Re₄SeTe₇ in P3m1 was studied in rev-vdW-DF2, where its volume equals 25.2 Å³/atom.
Ti₂Mo₂CN in I4̄m2 (under biaxial strain of +1.2% in the (100) plane) was studied in r2SCAN, where its volume equals 12.9 Å³/atom.
GaAlAsSb in R3m (+0.8% biaxial strain in the (0001) plane) was studied in MACE-MPA-0 (machine-learned potential), where its volume equals 26.7 Å³/atom.
Within PET-OMat-S (machine-learned potential), rhombohedral Sb in R3̄m is found to have a volume of 32.0 Å³/atom. As measured, it has a volume of 29.99 Å³/atom (78 K, diffraction).
Pb3SeTe2 in C2/m (C2/m order) was studied in MACE-MPA-0 (machine-learned potential), where its volume equals 33.7 Å³/atom.
Within revPBE, alabandite (MnS) (pressurized to 12 GPa) (remark: not the ground state) is found to have a volume of 14.7 Å³/atom. As measured, MnS (Fm-3m) at ambient pressure has a volume of 17.82 Å³/atom (diffraction).
PbFCl-type LaOCl (under biaxial strain of +1.5% in the (001) plane) was studied in PBE, where its volume equals 20.1 Å³/atom. Measurements on unstrained LaOCl (P4/nmm) find a volume of 19.47 Å³/atom (293 K, diffraction).
Within PBEsol, SnGe in R3m is found to have a volume of 28.8 Å³/atom.
Within rigid-ion Morse (force field), MnCr₂O₄ in F4̄3m is found to have a volume of 11.0 Å³/atom. Measurements on MnCr2O4 (Fd-3m) find a volume of 10.72 Å³/atom (diffraction).
Within vdW-DF-C09, NiPt in P6̄m2 is found to have a volume of 13.1 Å³/atom.
La₂MnPtO₆ in P2₁/c was studied in PBE+U, where its volume equals 13.3 Å³/atom.
CuAu-type CuGaSe₂ was studied in LDA, where its volume equals 21.0 Å³/atom. In experiments on CuGaSe2 (I-42d), the volume is 21.76 Å³/atom (293 K, diffraction).